DFT results

Compound  Space group  System  Functional  Result  experiment
ordered GaSe0.75S0.25  P3m1  -  PBE+D3(BJ)  hole mass (harmonic mean over directions) 0.265 m_e  -
ordered Hf0.5Zr0.5O2  Pc  biaxial ε_∥ = -1.5%, (001) plane  HSE06@PBE  calculated band gap 5.81 eV  -
In4TeSeS2  P3m1  -  PBE+D3  volume 30.1 Å³ per atom  -
ScZnInO4  R3m  -  DFT-r2SCAN  mean electron effective mass 0.28 electron masses  -
Hg3ZnSe2TeS  Pm  -1% biaxial strain in the (001) plane  Stillinger-Weber (force field)  volume 26.8 Å³ per atom  -
InN  F-43m  +1% [111] uniaxial strain  HSEsol  calculated smallest direct gap 0.302 eV  unstrained InN (zincblende, F-43m): band gap = 0.61 eV (direct)
ordered Zr0.2Ti0.8N  I4/m  -1.2% [100] uniaxial strain  DFT-PBE  density of states within about 0.2 eV of the Fermi level 0.427 states/eV per atom; energy relative to the unstrained cell 2.249 meV/atom; uniaxial stress, positive in tension -5.939 GPa  -
Cs2AgTaS4  Fddd  -1.5% uniaxial strain along [100]  DFT-PBEsol  lattice constant a 5.789 Å; lattice constant b 14.16 Å; lattice constant c 24.46 Å; density 4.524 g/cm³; mean distance to the nearest neighbour 2.620 Å; shortest distance from S to its first shell of neighbours 2.288 Å  Cs2AgTaS4 (Fddd): a = 5.976, b = 14.098, c = 24.61 Å (diffraction, on the paper's own axes)